DFT results

| Compound | Space group | Case | Method | Remark | Result | lab value |
|---|---|---|---|---|---|---|
| CdTe with a ZnTe content of 20% and arsenic doping of 10^17.6 cm⁻³, for a growth temperature of 520 °C and an anion share of 0.2 | - | - | Our DFT code (r²SCAN) | an upper limit | log₁₀ of the concentration of compensating charges in cm⁻³ 12 | - |
| SiO2: α-quartz with 1 Al, 1 C and 3 H added, and 2 Si removed, in charge state −1, structure e6fc23 | - | - | Our DFT code (PBEsol) | - | ΔE vs. initial structure -0.10 eV | - |
| H2N-Si(O)-O-Si-OH dimer structure (ε = −1%) | - | - | VASP (PBE, initial state) | - | shift of the nitrogen 1s core level 0.07 eV; Si 2p chemical shift for the left atom 0.82 eV | - |
| H/H-terminated Si3 slab strained by −1% with an areal electron density of 15×10¹² cm⁻² | - | - | VASP (PBE, rigid bands) | - | bandgap Stark shift -14 meV; Vg 2.17 V; capacitive equivalent oxide thickness (CET) 1.72 nm | - |
| crystal of GaP with zinc doping of 10^18.8 per cm³, thermally annealed at 550 °C following 1000 °C growth at anion share 0.45 under hydrogen at 10^−1 bar | - | - | HSE (33% exact exchange) defect energies in mass action | - | log10 of the hole concentration in cm⁻³ 18.67; log₁₀ of the concentration of compensating charges in cm⁻³ 15.64 | - |
| LaN | Cmcm | - | r²SCAN | - | net magnetization 0.00 μ_B/atom | - |
| VV⁰ in 3C-SiC with side C+C+C at (+0.8, +0.8, 0)% strain | - | - | Our DFT code (PBE) | - | zero-phonon transition energy 1.106 eV; Huang-Rhys coupling constant S 0.861; projection of the Stark dipole onto the z axis -5.17 D | - |
| La3Fe2H13 | R3m | - | HSE06 | - | theoretical smallest direct gap 2.99 eV | - |
| ScSeCl | Pmmn | - | r²SCAN+rVV10 | - | formation energy -2.20 eV atom⁻¹ | - |
| ZrO2: monoclinic ZrO2 with 1 C and 1 Y added, and 1 Zr removed, in charge state −1, structure be8027 | - | - | Our DFT code (PBEsol) | - | ΔE vs. initial structure -0.29 eV | - |
| Mg3GaP3 | P2_1/c | - | HSE06 | - | theoretical smallest direct gap 2.53 eV | - |
| LiInO2 | Pna2_1 | (010) facet, atoms: as cut | r²SCAN+rVV10 | - | semilocal IP 5.98 eV; depth of the conduction band minimum below the vacuum level in semilocal DFT 3.83 eV | - |
| LaPtGa | Pnma | - | r²SCAN | - | net magnetization 0.00 μ_B/atom | - |
| MgGaCl3 | R-3 | - | r²SCAN+rVV10 | - | net magnetization 0.00 μ_B/atom | - |
| Cu2Re3Se6 | C2/c | - | HSE06 | - | theoretical smallest direct gap 1.52 eV | - |
| BaNiGe2 | Cmcm | (110) facet, spin polarisation off | r²SCAN | - | surface formation energy 0.67 J/m^2 | - |
| beryllium-doped GaP with a dopant concentration of 10^17 cm⁻³, grown at 900 °C with anion share 0 and a hydrogen partial pressure of 10^0 bar | - | - | VASP (PBEsol with hybrid band edges) | - | log10 of the hole concentration in cm⁻³ 16.98; acceptor level above the valence band maximum 0.0392 eV; log₁₀ of the concentration of compensating charges in cm⁻³ 13.72; supersaturation (μ − μ_sat) -0.919 eV | - |
| LaFe2Si2 | I4/mmm | (001) surface | RPBE | - | dissociation barrier of adsorbed NH3 (RPBE) 0.77 eV; DFT-RPBE NH3 dissociation barrier starting from the gas-phase molecule 0.37 eV; RPBE energy of NH3 fragments coadsorbed on neighboring sites -0.37 eV; RPBE transition-state energy for NH3 dissociation 0.37 eV; RPBE molecular adsorption energy of NH3 -0.41 eV | - |
| Sr2CaTeO6 | R-3 | - | PBEsol | - | V/N 13.8 A^3/atom | Sr2CaTeO6 (P21/c): volume = 13.91 Å³/atom (diffraction) |
| WSeBr | F-43m | - | HSE06 | - | theoretical VBM–CBM gap 1.83 eV | - |
| Fe2AlSi3 | P4/nmm | - | r²SCAN | - | D_calc 4.82 g cm⁻³; E_hull (compound itself excluded from the hull) 48 meV per atom; cohesive energy 4.72 eV atom⁻¹; total DOS at the Fermi energy 0.27 per eV per atom | - |
| KNa3Ba2O4 | Cmme | - | r²SCAN | - | formation energy -1.77 eV atom⁻¹ | - |
| CuI doped to 10^15.1 cm⁻³ with zinc and grown at 350 °C with the anion chemical potential a fraction 0.9 of the way from the anion-poor to the anion-rich limit | - | - | HSE (33% exact exchange) with PBEsol spin-orbit shift | - | acceptor level above the valence band maximum 0.150 eV | - |
| SrBi2O6 | P-31m | - | r²SCAN+rVV10 | - | formation energy -1.55 eV atom⁻¹ | - |